First-principles data

## Ru5Ni3 (Im-3m)
SevenNet-l3i5 (machine-learned potential) results
volume: 12.7 A^3/atom

## KHgCO3F (P-6m2)
DFT-LDA results
volume: 14.0 A^3/atom

## Sr2ScTaO6 (Pmm2)
WC results
volume: 13.1 A^3/atom

## RuNbO4 (Cmmm)
PET-OMat-S (machine-learned potential) results
volume: 11.5 A^3/atom

## BaPbSn2O6 (P4/mmm), -1.6% isotropic strain within the (001) plane
SevenNet-0 (machine-learned potential) results
volume: 14.1 A^3/atom

## Sc3Co2Ge3 (Cmcm), -1% isotropic strain within the (001) plane
DFT (PBEsol) results
volume: 15.8 A^3/atom
measured: unstrained Sc3Co2Ge3 (Cmcm): volume = 16.76 Å³/atom (diffraction)

## TaCo6Ge6 (P6/mmm)
DFT (PBE) results
volume: 13.0 A^3/atom

## FeNiP (Pm), +2% biaxial strain in the (010) plane
DFT (PBE) results
volume: 11.2 A^3/atom

## InAl5N3As3 (P3m1)
DFT (PBEsol) results
volume: 16.3 A^3/atom

## ordered Ge0.1Si0.9 (R3m)
PET-OMAD-S (machine-learned potential) results
volume: 20.3 A^3/atom

## BaPbTi2O6 (Pm)
DFT (PBEsol) results
volume: 12.6 A^3/atom

## 2H-WSe2 (P63/mmc), at 1.5 GPa
PET-OMAD-S+D3(BJ) (machine-learned potential) results
volume: 18.4 A^3/atom
measured: WSe2 (P63/mmc) at ambient pressure: volume = 20.15 Å³/atom (diffraction)